DFT results

| compound | space group | system | theory | remark | result | lab value |
|---|---|---|---|---|---|---|
| CuAlCOCl4 | P-1, No. 2 | uniaxially strained by +0.5% along [100] | rVV10 | - | lowest ω_opt(Γ) (< 0 if imaginary) 30.21 cm^-1 | - |
| AlPSe3 | C2/m | - | MACE-MPA-0+D3(BJ) (machine-learned potential) | - | ΔE_f -0.37 eV per atom | - |
| Ir4Ga3Al | P4/mmm | - | LDA | - | ΔE_f -0.55 eV per atom | - |
| TiNi2 | Cmcm, No. 63 | uniaxially strained by +1% along [010] | HSE06 | doubtful: the average over energy may be far from the value at the Fermi level itself, and can even change the other way | density of electronic states g(E) within roughly 0.2 eV on either side of the Fermi level 0.536 states/eV per atom | - |
| LaPt3Al2 | P6/mmm | +6.75% shear strain between [0001] and [11-20] | r2SCAN | - | density of electronic states g(E) within roughly 0.2 eV on either side of the Fermi level 0.309 states/eV per atom; energy difference ΔE with respect to the unstrained lattice 18.33 meV per atom; shear component of the stress tensor 4.773 GPa | - |
| Ag2HfWO6 | R-3, No. 148 | - | r2SCAN | without LO-TO splitting | highest-frequency Γ mode without LO–TO splitting 908 cm^-1 | - |
| BeCdZn2S4 | R3m, No. 160 | - | HSE06 | - | calculated E_g^dir 2.887 eV | - |
| CsKF2 | R-3m, No. 166 | - | SCAN+rVV10 | - | ΔE_f -2.93 eV per atom | - |
| SrNiCuGa | R3m, No. 160 | - | r2SCAN+rVV10 | - | ΔE_f -0.30 eV per atom | - |
| zinc silicon nitride | P3m1, No. 156 | - | PET-MAD-S 1.6 (machine-learned potential) | - | C44 83.22 GPa; Voigt-Reuss-Hill Poisson ratio ν_VRH 0.262; polycrystalline longitudinal sound velocity 8.196 km/s; transverse elastic wave velocity in the polycrystal 4.656 km/s; elastic Debye temperature θ_D 705.3 K | - |
| RbAg2AuS2 | C2/m, No. 12 | - | PBEsol | - | average volume per atom 27.5 A^3/atom | - |
| NaGeN | P63mc, No. 186 | - | r2SCANh | - | calculated energy gap 2.75 eV | - |
| Cs2SiCl6 | Fm-3m, No. 225 | - | PET-MAD-S 1.6 (machine-learned potential) | - | polycrystalline longitudinal sound velocity 2.597 km/s; transverse elastic wave velocity in the polycrystal 1.493 km/s; elastic Debye temperature θ_D 158.5 K | - |
| stannite-type Cu2CdSiTe4 | - | (001) plane strained biaxially by +0.5% | B3LYP+SOC | - | calculated E_g^dir 1.122 eV; energy difference ΔE with respect to the unstrained lattice 0.264 meV per atom; mean in-plane stress σ_∥ (positive = tensile) 0.289 GPa | - |
| antimony selenide | P21/m, No. 11 | - | r2SCAN | - | lowest ω_opt(Γ) (< 0 if imaginary) -39.41 cm^-1 | - |
| calcium zinc oxysulfide | P63mc, No. 186 | - | r2SCAN | - | calculated energy gap 3.39 eV | band gap 3.7 eV (experimental value quoted from Sambrook et al. 2007) |
| Sr2Pd | I4/mmm, No. 139 | - | PBEsol | - | density of electronic states g(E) within roughly 0.2 eV on either side of the Fermi level 0.614 states/eV per atom; average Fermi velocity 3.810 10⁵ m/s; Voigt–Reuss–Hill shear modulus 12.76 GPa; modulus of elasticity (Hill average) 32.64 GPa; C11 59.52 GPa; C12 9.92 GPa | - |
| Ti3InB4 | Pmmm | - | HSE06 | - | density of electronic states g(E) within roughly 0.2 eV on either side of the Fermi level 0.276 states/eV per atom; Voigt–Reuss–Hill shear modulus 154.7 GPa; modulus of elasticity (Hill average) 362.4 GPa; Voigt-Reuss-Hill Poisson ratio ν_VRH 0.171; polycrystalline longitudinal sound velocity 8.232 km/s; transverse elastic wave velocity in the polycrystal 5.185 km/s | - |
| AgHg2InSe4 | I-42m, No. 121 | - | SevenNet-l3i5 (machine-learned potential) | - | ΔE_f -0.33 eV per atom | - |
| inverse perovskite Sc3InN | - | - | r2SCAN | - | ΔE_f -1.29 eV per atom | - |
| TiMoGeC3 | P3m1, No. 156 | (0001) plane strained biaxially by +1.6% | r2SCAN | - | lattice constant a 3.398 Å; lattice constant c 15.44 Å; density 5.430 g/cm^3; mean distance to the closest neighbouring atom 2.021 Å; shortest Ge–neighbor distance in the first coordination shell 1.983 Å; longest Ge bond length in the first coordination shell 2.093 Å | - |
| CaLaRu4P4 | Cmmm, No. 65 | - | LDA | - | average volume per atom 16.0 A^3/atom | - |
| Ti2PtPdGa2 | P-6m2, No. 187 | under 4 GPa | PBEsol | - | lowest ω_opt(Γ) (< 0 if imaginary) 78.70 cm^-1 | - |
| dolomite-type SrMgC2O6 | - | - | r2SCAN | - | average volume per atom 11.5 A^3/atom | - |
| Al2InGa2As5 | Cm, No. 8 | (010) plane strained biaxially by -2.4% | HSE06 | - | longest In bond length in the first coordination shell 2.591 Å; out-of-plane strain ε_⊥ for the (010) orientation 1.535 % | - |
| rocksalt lanthanum monoxide | Fm-3m, No. 225 | +3% (001) biaxial strain, out-of-plane dimension fixed | TM | - | density of electronic states g(E) within roughly 0.2 eV on either side of the Fermi level 0.531 states/eV per atom; average Fermi velocity 6.794 10⁵ m/s; energy difference ΔE with respect to the unstrained lattice 27.39 meV per atom; mean in-plane stress σ_∥ (positive = tensile) 8.211 GPa | - |
| Cs2La2ZnCdTe6 | Amm2 | - | HSE06 | - | calculated E_g^dir 2.412 eV | - |
| barium dititanate | C2, No. 5 | - | HSE06 | - | average volume per atom 12.7 A^3/atom | volume 12.70 Å³/atom (293 K, diffraction) |
| TaCuGe | P63/mmc, No. 194 | constrained to the ZrCuGe lattice | AM05 | - | density of electronic states g(E) within roughly 0.2 eV on either side of the Fermi level 0.429 states/eV per atom | - |
| Rb4PdPtSe4 | C2/m, No. 12 | - | DSH+SOC | - | calculated energy gap 2.44 eV | - |
| Zr4SiGe | Imma | - | HSE06 | - | ΔE_f -0.73 eV per atom | - |
| Ti2Rh2Co3Ni | Fmmm, No. 69 | uniaxially strained by -1.2% along [001] | PET-MAD-S 1.6 (machine-learned potential) | without LO-TO splitting | highest-frequency Γ mode without LO–TO splitting 298 cm^-1 | - |